Computed values

Formula; Symmetry; System; Theory; Remark; Result; lab value
YGaN2; P3m1; at 3 GPa; RPBE; -; mean atomic volume 15.1 Å3/atom; -
LaAu3SiAl; P2/m, #10; constrained to the LaAu3GaAl lattice; RPBE; -; density of electronic states g(E) within roughly 0.2 eV on either side of the Fermi level 0.391 states/eV per atom; -
ZrTiSi4; Amm2; -; r²SCAN; doubtful: it includes the strain energy of another functional's geometry; heat of formation -0.59 eV atom⁻¹; -
2H-Si; -; -; PBE; -; mean atomic volume 20.4 Å3/atom; Si (Fd-3m): volume = 20.02 Å³/atom (diffraction)
Zn2As2O7; C2/m, #12; (100) biaxial strain, ε = +1.5%; PBE; -; "lattice parameter a 6.663 Å; lattice constant b 8.741 Å; cell length c 4.948 Å; crystallographic density Dx 4.679 g/cm³; average nearest-neighbor distance ⟨dNN⟩ 1.783 Å; smallest first-neighbour distance of oxygen 1.715 Å"; -
PtPdNi2; C2/m; +1% uniaxial strain along [100]; PBEsol; -; "density of electronic states g(E) within roughly 0.2 eV on either side of the Fermi level 1.520 states/eV per atom; mean Fermi speed 2.573 10⁵ m/s; spin polarization near EF -68.65 %; maximum spin magnetic moment on a single atom 0.783 μB; energy relative to the unstrained structure 1.205 meV atom⁻¹; uniaxial stress (tension positive) 2.907 GPa"; -
ordered Sn0.5Ge0.5As; I-42d, #122; -; PET-MAD-S 1.6 (machine-learned potential); doubtful: it relaxed to a cell whose proportions differ from the given one's by over 8%; "elastic modulus C11 84.44 GPa; elastic modulus C12 61.70 GPa; elastic modulus C13 32.12 GPa; elastic modulus C33 29.05 GPa; elastic modulus C44 12.35 GPa"; -
Cd2MgS2Se; P3m1, #156; -; PBE; -; "crystallographic density Dx 4.140 g/cm³; average nearest-neighbor distance ⟨dNN⟩ 2.537 Å; lattice parameter a 4.200 Å; cell length c 10.30 Å; average Mg-site bond length (4 nearest neighbors) 2.506 Å"; -